DFT results

As measured, Li2Te (Fm-3m) has a volume of 22.93 Å³/atom (diffraction). Within WC, antifluorite Li2Te (Fm-3m) is found to have a volume of 22.5 Å³ per atom. Within GFN1-xTB (tight binding), trigonal MoSSe (P3m1, No. 156) (-1.5% equibiaxial strain in (0001)) (remark: doubtful: it relaxed to a cell whose proportions differ from the given one's by over 8%) is found to have a volume of 18.5 Å³ per atom. Hf2TiO6 (Immm) was studied in PET-OMAD-S (machine-learned potential), where its volume equals 10.1 Å³ per atom. Experimentally, unstrained Mg2GeO4 (Fd-3m) has a volume of 10.01 Å³/atom (diffraction). trigonal Mg$_{2}$GeO$_{4}$ (P-3m1, No. 164) (-0.8% [11-20] uniaxial strain) was studied in rigid-ion Morse (force field), where its volume equals 11.4 Å³ per atom. When RbNbO3 (Amm2) is measured, the volume is 13.63 Å³/atom (300 K, diffraction). Within PET-OMat-S (machine-learned potential), perovskite-type RbNbO$_{3}$ (Amm2, No. 38) is found to have a volume of 14.7 Å³ per atom. tetragonal intermetallic CoAuPb$_{4}$ (I422, No. 97) was studied in MACE-MPA-0 (machine-learned potential), where its volume equals 24.4 Å³ per atom. hexagonal bismuth aluminum oxide BiAlO$_{3}$ (P6$_{3}$/mmc, No. 194) was studied in revPBE, where its volume equals 13.6 Å³ per atom. Within PBE, tetragonal cesium sodium gold chloride Cs$_{2}$NaAuCl$_{6}$ (I4/mmm, No. 139) (P = 3 GPa) is found to have a volume of 27.8 Å³ per atom. cubic PtSTe (F-43m, No. 216) was studied in WC, where its volume equals 24.6 Å³ per atom. tetragonal calcium lanthanum sulfide CaLa$_{2}$S$_{4}$ (I-42d, No. 122) was studied in SevenNet-0 (machine-learned potential), where its volume equals 23.5 Å³ per atom. orthorhombic In$_{2}$AlAs$_{2}$Sb (Imm2, No. 44) (-2.4% equibiaxial strain in (010)) was studied in PBEsol, where its volume equals 27.5 Å³ per atom. Experimentally, KZnF3 (Pm-3m) has a volume of 13.29 Å³/atom (diffraction). Within PET-OMat-S (machine-learned potential), perovskite KZnF$_{3}$ is found to have a volume of 14.1 Å³ per atom. Experimentally, AsF5 (P63/mmc) has a volume of 15.42 Å³/atom (diffraction). Within rev-vdW-DF2, hexagonal AsF$_{5}$ (P6$_{3}$/mmc, No. 194) is found to have a volume of 14.6 Å³ per atom. In experiments on unstrained KSrCO3F (P-6m2), the volume is 16.07 Å³/atom (293 K, diffraction). KSrCO3F (P-6m2) (-2% biaxial strain in the (0001) plane) was studied in PET-OMat-S+D3(BJ) (machine-learned potential), where its volume equals 15.7 Å³ per atom. trigonal vanadium tin sulfide VSnS$_{4}$ (P-3m1, No. 164) (+1% [1-100] uniaxial strain) was studied in PBE+D3(BJ), where its volume equals 19.7 Å³ per atom. In the lab, In2O3 (R-3c) shows a volume of 12.61 Å³/atom (diffraction). monoclinic indium oxide In$_{2}$O$_{3}$ (C2/m, No. 12) was studied in SevenNet-l3i5 (machine-learned potential), where its volume equals 13.8 Å³ per atom. rhombohedral aluminum gallium oxide AlGaO$_{3}$ (R3c, No. 161) was studied in PBE, where its volume equals 9.4 Å³ per atom. tetragonal tungsten sulfide WS$_{3}$ (P4/nmm, No. 129) (P = 1 GPa) was studied in SevenNet-l3i5+D3(BJ) (machine-learned potential) (remark: doubtful: it relaxed to a cell whose proportions differ from the given one's by over 8%), where its volume equals 28.2 Å³ per atom. Measurements on RuO2 (P42/mnm) find a volume of 10.45 Å³/atom (diffraction). rutile-type RuO$_{2}$ was studied in MACE-MPA-0 (machine-learned potential), where its volume equals 11.0 Å³ per atom. In experiments on unstrained CaF2 (Fm-3m), the volume is 13.50 Å³/atom (100 K, diffraction). Within PBEsol, cubic CaF$_{2}$ (+3% [001] uniaxial strain) is found to have a volume of 13.5 Å³ per atom. In the lab, PtSe2 (P-3m1) shows a volume of 20.18 Å³/atom (diffraction). CdI2-type PtSe$_{2}$ was studied in PBE+D3(BJ), where its volume equals 19.8 Å³ per atom. Experiment gives unstrained CuInSe2 (I-42d) a volume of 24.30 Å³/atom (293 K, diffraction). alpha-CuInSe$_{2}$ (+1.6% equibiaxial strain in (100)) was studied in LDA, where its volume equals 24.2 Å³ per atom. orthorhombic ordered RbGeCl$_{1.5}$I$_{1.5}$ (Pmmm, No. 47) was studied in PBE, where its volume equals 36.2 Å³ per atom. rhombohedral B$_{3}$Al$_{2}$P$_{5}$ (R3m, No. 160) was studied in PET-MAD-S 1.6 (machine-learned potential), where its volume equals 14.9 Å³ per atom. As measured, GaAs (F-43m) has a volume of 22.59 Å³/atom (diffraction). the gallium arsenide GaAs was studied in PET-OMAD-S (machine-learned potential), where its volume equals 22.7 Å³ per atom. tetragonal ordered SrHf$_{0.5}$Ti$_{0.5}$O$_{3}$ (P4/mmm, No. 123) (-1% [100] uniaxial strain) was studied in PET-OMat-S (machine-learned potential), where its volume equals 13.2 Å³ per atom. tetragonal intermetallic TiVFe$_{2}$ (P4/mmm, No. 123) (-1% equibiaxial strain in (001)) was studied in MACE-MPA-0 (machine-learned potential), where its volume equals 12.2 Å³ per atom. Measurements on unstrained MoO3 (Pnma) find a volume of 12.69 Å³/atom (diffraction). Within rev-vdW-DF2, orthorhombic molybdenum oxide MoO$_{3}$ (Cmcm, No. 63) (+3% equibiaxial strain in (010)) is found to have a volume of 13.0 Å³ per atom. Within PBE+D3(BJ), monoclinic NiSbTe$_{4}$ (P2/m, No. 10) (-1.6% [100] uniaxial strain) is found to have a volume of 25.8 Å³ per atom. cubic RbPbI$_{3}$ (Pm-3m, No. 221) was studied in PBEsol, where its volume equals 48.9 Å³ per atom. Within PBE, orthorhombic ordered Cd$_{0.5}$Hg$_{0.5}$Se$_{0.5}$Te$_{0.5}$ (Pmm2, No. 25) is found to have a volume of 33.4 Å³ per atom. When InTe (Fm-3m) is measured, the volume is 29.22 Å³/atom (diffraction). Within PBE+D4, InTe (R3m) is found to have a volume of 35.5 Å³ per atom.